cubic Pt$_{3}$Au (No. 221) was studied in PBE (remark: doubtful), where its mean magnitude of the group velocity on the Fermi surface equals 3.480 10⁵ m/s.
Within LDA (VWN), a tetragonal Hf$_{2}$CN(110) slab (No. 123) (9.1 Å thick film) is found to have an average DOS within approximately ±0.2 eV of the Fermi level of 0.188 states/eV per atom.
Within PBEsol, trigonal Au$_{5}$CuSn$_{6}$ (No. 164) is found to have a formation energy per atom of -0.21 eV per atom.
Within LDA+U, a tetragonal ordered Zr$_{0.5}$Ti$_{0.5}$O$_{2}$(100) slab (No. 119) (7.8 Å thick film) is found to have an E$_{vac}$ − E$_{CBM}$ of 3.74 eV.
Within optB88-vdW, a tetragonal CoRhAl$_{2}$(110) slab (No. 123) (8.3 Å thick film) is found to have a magnetic moment of 0.05 μB per atom.
A sheet of Ge4H (with Cl for the outermost H) was studied in HSE06, where its theoretical smallest valence-to-conduction band gap at the same k-point equals 0.733 eV.
Within PET-OMat-S (machine-learned potential), an orthorhombic CrB(001) slab (8.7 Å thick film) is found to have a specific surface energy of 3.88 J m⁻².
hexagonal WS$_{2}$ (No. 194) was studied in PBEsol, where its theoretical smallest valence-to-conduction band gap at the same k-point equals 1.818 eV. Experiment gives it a smallest direct gap of 1.97 eV (spectroscopic ellipsometry).